Ni₂Pd₄Cu₃Sn₃ (#156) by SevenNet-l3i5 (machine-learned potential) -> average volume per atom 15.2 Å3/atom
Mg₂PbZnS₄ (#6) by HSE06 hybrid DFT -> average volume per atom 23.9 Å3/atom
NiGeO₃ (#148), R-3 order with 62% unlike pairs by rigid-ion Morse (force field) (remark: not the ground state) -> average volume per atom 9.9 Å3/atom
Cd₃Hg₂S₃Te₂ (#119), -1.2% uniaxial strain along [001] by SevenNet-0 (machine-learned potential) -> average volume per atom 30.2 Å3/atom
PdNiSn₂ (#99), +3% biaxial strain in the (001) plane by r2SCAN meta-GGA -> average volume per atom 18.8 Å3/atom
IrCoIn₂ (#123) by r2SCAN meta-GGA -> average volume per atom 16.1 Å3/atom
Ti6C3N (C2) by HSE06 hybrid DFT -> average volume per atom 11.7 Å3/atom
FeCoMn (#62), +1% uniaxial strain along [010] by MEAM (force field) -> average volume per atom 11.6 Å3/atom
famatinite (Cu₃SbS₄) by r2SCAN meta-GGA -> average volume per atom 19.4 Å3/atom [lab value: volume 19.55 Å³/atom (diffraction)]
YHf₂N₃ (#139) by LAK -> average volume per atom 12.7 Å3/atom
CuAl₂S₃I (#8), +1.5% uniaxial strain along [100] by GGA-PBEsol -> average volume per atom 21.9 Å3/atom
SrPtPb₆ (#123) by MACE-MPA-0 (machine-learned potential) -> average volume per atom 32.5 Å3/atom
AgBC₄N₄ (#215), +0.8% uniaxial strain along [001] by HSE06 hybrid DFT -> average volume per atom 19.3 Å3/atom
KYIn₂I₆ (#146) by SevenNet-l3i5 (machine-learned potential) -> average volume per atom 51.8 Å3/atom
Ga₂CuGeO₅ (#156) by r2SCAN+rVV10 -> average volume per atom 10.7 Å3/atom
NiAs-type TiTe (#194), at 3 GPa by GGA-PBEsol -> average volume per atom 19.8 Å3/atom [lab value: TiTe (P63/mmc) at ambient pressure: volume 20.34 Å³/atom (diffraction)]
SrCoRh₄P₂ (#71) by PET-OMat-S (machine-learned potential) -> average volume per atom 15.4 Å3/atom
V₅Se₄ (#87), +2.25% biaxial strain in the (001) plane by r2SCAN meta-GGA -> average volume per atom 16.4 Å3/atom
Pb2FeTaO6 (Pmm2), +1% uniaxial strain along [001] by r2SCAN meta-GGA (remark: not the ground state) -> average volume per atom 13.2 Å3/atom
RhNiCuPt₂ (#156), at 3 GPa by BEEF-vdW (remark: doubtful) -> average volume per atom 15.0 Å3/atom
hcp Zn (#194) by MACE-MPA-0 (machine-learned potential) -> average volume per atom 15.2 Å3/atom [lab value: volume 15.21 Å³/atom (diffraction)]
CCl₃F₃Si (#12), at 2 GPa by r2SCAN+D4 -> average volume per atom 18.0 Å3/atom [lab value: CCl3F3Si (C2/m) at ambient pressure: volume 21.24 Å³/atom (diffraction)]
CrPt (#51), -1% biaxial strain in the (001) plane by SevenNet-l3i5 (machine-learned potential) -> average volume per atom 13.7 Å3/atom
ScRuZn₅ (#123), -2.4% biaxial strain in the (001) plane by r2SCAN+D3(BJ)-ATM -> average volume per atom 16.2 Å3/atom